## orthorhombic GdCN2F in No. 63
HSE06 results
highest spin moment of any atom: 6.851 μ_B

## CsTmS2 in R-3m, -1% biaxial strain in the (0001) plane
LDA (VWN) results
highest spin moment of any atom: 1.631 μ_B

## Co7Sn in Fm-3m
PBEsol results
highest spin moment of any atom: 1.680 μ_B
polycrystalline Poisson's ratio ν (Hill average): 0.322
polycrystalline longitudinal elastic wave velocity vl: 5.725 km s⁻¹
polycrystalline shear wave velocity: 2.933 km s⁻¹
Debye characteristic temperature from elastic data: 434.1 K

## Mg2MoInO6 in R3, +1% biaxial strain in the (0001) plane
CAM-B3LYP results
highest spin moment of any atom: 0.885 μ_B

## cubic Mn4FeRu3Ni4Ga4 in No. 215, uniaxial [111] strain of +1.5%
r2SCAN results
highest spin moment of any atom: 3.452 μ_B
axial stress under uniaxial loading (tensile positive): 4.341 GPa

## NiB2SiO6 in R-3
DD-r2SCANH results
highest spin moment of any atom: 1.793 μ_B

## Nb3VAs4Te4 in C2, at 8 GPa
HSE06 results
highest spin moment of any atom: 2.135 μ_B

## monoclinic CaFeOTe in No. 11, (001) plane strained biaxially by +1%
HSE06 results
highest spin moment of any atom: 3.536 μ_B

## rhombohedral Bi2RuAlO6 in No. 148
HSEsol results
highest spin moment of any atom: 0.762 μ_B

## HfMnCrO6 in P312
HSE06 results
highest spin moment of any atom: 2.926 μ_B

## tetragonal VNbO4 in No. 115
HSE06 results
highest spin moment of any atom: 1.877 μ_B

## tetragonal SmSF in No. 129, P = 16 GPa
HSEsol results
highest spin moment of any atom: 4.923 μ_B

## monoclinic Na2AuCoO4 in No. 6, +2% biaxial (100) strain at constant perpendicular cell length
r2SCAN results
highest spin moment of any atom: 1.684 μ_B

## rhombohedral NiAg2Mn2O6 in No. 146
rMS-RPBEl results
highest spin moment of any atom: 2.772 μ_B

## tetragonal FeAgO4 in No. 82, (100) plane strained biaxially by +1.6%
HSE06 results
highest spin moment of any atom: 1.454 μ_B

## trigonal CoNiCl6 in No. 162
rev-vdW-DF2+SOC results
highest spin moment of any atom: 0.734 μ_B
largest absolute orbital contribution to an atom's magnetic moment: 0.058 μ_B

## ZrVO4 in P2/c, spins alternating (001) planes
PBEsol results
highest spin moment of any atom: 0.863 μ_B
energy relative to the ferromagnetically initialized configuration: 23.37 meV per V atom

## rhombohedral AgNi2IO6 in No. 146, +2% biaxial (0001) strain at constant perpendicular cell length
HSE06 results
remark: not the ground state
highest spin moment of any atom: 1.785 μ_B
E(ε) − E(0): 9.305 meV per atom
mean in-plane stress (negative in compression): 6.133 GPa

## tetragonal Ag2CoI4 in No. 111, UUD spin structure
rVV10 results
highest spin moment of any atom: 2.277 μ_B
energy relative to the state initialized with parallel spins: -7.507 meV per Co atom

## PbMn2F6 in P-31m
LDA+U results
highest spin moment of any atom: 4.542 μ_B

## Mg2Mn2S3Se in Cm
r2SCAN results
highest spin moment of any atom: 4.352 μ_B

## orthorhombic Cr2O3 in No. 71, all spins aligned parallel
WC results
highest spin moment of any atom: 2.802 μ_B
experimental value: Cr2O3 (corundum, R-3c): ordered moment 2.76 μB (for Cr)

## C18H19I2FeN6O3S2 in Cc
HSE06 results
highest spin moment of any atom: 4.023 μ_B

## monoclinic K4NiO4 in No. 12, at the lattice parameters of Rb4NiO4
HSE06 results
highest spin moment of any atom: 1.033 μ_B

## trigonal CoAs2O6 in No. 162
B1WC results
highest spin moment of any atom: 2.730 μ_B
experimental value: ordered moment 2.66 μB (for Co, low-temperature neutron powder diffraction)

## trigonal NaBaVF6 in No. 149, +1% biaxial (0001) strain at constant perpendicular cell length
LDA results
highest spin moment of any atom: 1.712 μ_B
E(ε) − E(0): 1.361 meV per atom
mean in-plane stress (negative in compression): 1.376 GPa

## rhombohedral LiFeSn2O6 in No. 146, all spins aligned parallel
WC+U results
highest spin moment of any atom: 4.170 μ_B

## rhombohedral Co2NiMoO6 in No. 146
HSE06 results
remark: doubtful
highest spin moment of any atom: 2.597 μ_B

## cubic Rb2MnCl6 in No. 225, ↑↑↓↓
DD-r2SCANH results
highest spin moment of any atom: 3.412 μ_B

## SrCo2Mn2O8 in R-3
PBE+U results
highest spin moment of any atom: 2.650 μ_B

## cubic CrAl in No. 227, (110) plane strained biaxially by +3%
r2SCAN results
highest spin moment of any atom: 3.027 μ_B
element-resolved orbital moment for the most magnetic element: -0.013 μ_B
E(ε) − E(0): 18.97 meV per atom
mean in-plane stress (negative in compression): 6.866 GPa

## V3ReS6Se2 in Imm2
mBEEF results
highest spin moment of any atom: 1.224 μ_B